Calculated properties

Within r2SCAN meta-GGA, BaCaSiO4 (space group I-4) is found to have a lattice mismatch strain with Ge(001) for the best simple match that retains symmetry of 3.6 %.
Within r2SCAN meta-GGA, Ba2CuTeO6 (space group I4/mmm) is found to have a density ρ of 6.85 g/cm³, an energy relative to competing phases of 7 meV/atom and an atomisation energy per atom of 4.73 eV atom⁻¹.
Within r2SCAN meta-GGA, La$_{2}$Mn$_{2}$Co$_{13}$Br$_{2}$ (space group P321) (remark: the magnetic order is undecided) is found to have a largest local moment of 3.32 μ_B, a saturation magnetisation μ_0M_s of 1.03 T, an absolute spin polarisation at the Fermi level of 45 % and a ferromagnetic stabilization energy relative to the lowest competing magnetic order of 0.0 meV per magnetic atom.
Within r2SCAN meta-GGA, CaMnSi (space group P4/nmm) is found to have a V/N of 20.7 A^3/atom. As measured, CaMnSi (P4/nmm) has a volume of 20.82 Å³/atom (diffraction).